{"compound": "trigonal Al4Cu3Ni5", "space_group": "P3m1, No. 156", "system": "at a pressure of 10 GPa", "method": "GGA-PBEsol", "dilatation ΔV/V [%]": -5.029}
{"compound": "orthorhombic PbRb2O3", "space_group": "Cmcm, No. 63", "system": "+1.6% uniaxial strain parallel to [100]", "method": "GGA-PBEsol", "first-shell Pb bond distance (max.) [angstrom]": 2.194, "avg. transverse strain εT [%]": -0.314}
{"compound": "fcc Ir", "space_group": "Fm-3m", "method": "GGA-PBE", "volume per atom [Å^3/atom]": 14.5, "expt.": "volume 14.15 Å³/atom (diffraction)"}
{"compound": "monoclinic NiTiHf2Si8", "space_group": "Pm, No. 6", "system": "(001) in-plane biaxial strain of +4.5%", "method": "GGA-PBEsol", "volume per atom [Å^3/atom]": 15.5}
{"compound": "Li4GeSiSe6", "space_group": "Cm", "method": "r2SCAN+rVV10", "calculated smallest direct gap [eV]": 2.079}
{"compound": "trigonal AlYN2", "space_group": "P3m1, No. 156", "method": "GGA-PBE", "calculated electronic band gap [eV]": 0.34}
{"compound": "orthorhombic Ta3CS2", "space_group": "Amm2, No. 38", "method": "r2SCAN+rVV10", "calculated electronic band gap [eV]": 0.00}
{"compound": "monoclinic ordered Cd0.5Zn0.5ClBr", "space_group": "Cm, No. 8", "system": "(100) in-plane biaxial strain of +1%", "method": "HSE06@PBE", "calculated electronic band gap [eV]": 4.21}